Computed values

- Zn-Sn-Bi compound ZnSnBi2 (R3m), +4.5% shear deformation between [11-20] and [0001]: DFT (PBE) DOS within ~0.2 eV of E_F 0.155 states/eV per atom, mean carrier speed at the Fermi energy 5.780 10⁵ m/s, energy relative to the unstrained structure 2.717 meV/atom, τ 0.488 GPa
- ZrAl2Pb (Pmm2): r2SCAN+rVV10 DOS within ~0.2 eV of E_F 0.416 states/eV per atom
- WTiMoS6, sheet, +0.5% uniaxial strain in its plane, at right angles to a shortest lattice vector: optB86b-vdW electron affinity 5.97 eV
- Ba2ScTaO6 (barium scandium tantalum oxide) (Pmm2): HSEsol theoretical bandgap 2.40 eV [observed: Ba2ScTaO6 (Fm-3m): band gap = 4.66 eV (powder, diffuse reflectance)]
- InAlSb2 (P-4m2): PET-OMat-S+D3(BJ) (machine-learned potential) atomic volume 31.9 Å³/atom
- Sc3YGaN5 (scandium yttrium gallium nitride) (R3m): PET-MAD-S 1.6 (machine-learned potential) atomic volume 11.5 Å³/atom
- Sr3ZrSn2O9 (Cmmm), +1% biaxial strain in the (010) plane: DFT (PBEsol) atomic volume 13.8 Å³/atom
- ordered SnS1.25Se0.75 (Cm), -3% uniaxial strain parallel to [010]: PBE+D3(BJ) unit-cell parameter a 24.62 Å, cell length b 3.622 Å, c 6.502 Å, D_calc 5.170 g cm⁻³, mean NN distance 2.602 Å, shortest Sn–X distance (X in the first shell) 2.572 Å
- LaBiAl2O6 (lanthanum bismuth aluminum oxide) (R32), +1.5% (0001) biaxial strain: DFT (PBE) (0001) out-of-plane strain -0.706 %
- MoVS4 (molybdenum vanadium sulfide) (P-6m2), +3% (0001) biaxial strain: PBE+D3(BJ) atomic volume 17.7 Å³/atom
- Li-Cu compound LiCu3 (I4/mmm): DFT (PBEsol) DOS within ~0.2 eV of E_F 0.311 states/eV per atom, mean carrier speed at the Fermi energy 8.828 10⁵ m/s
- H3OBr, sheet: hybrid DFT (HSE06) theoretical bandgap 6.35 eV
- MnNiP (manganese nickel phosphide) (P-62m): SevenNet-l3i5 (machine-learned potential) atomic volume 11.4 Å³/atom
- Ge2ZrSnO6 (R3m), -1% (10-10) biaxial strain: LAK atomic volume 14.1 Å³/atom
- Cr2PCl (P4mm): DFT (PBE) DOS within ~0.4 eV of E_F 0.708 states/eV per atom, largest single-site spin moment (m_max) 0.983 Bohr magnetons
- ScAlO3 (scandium aluminum oxide) (Cc): DFT (PBE) mean distance between the scandium site and the 5 closest atoms 2.070 Å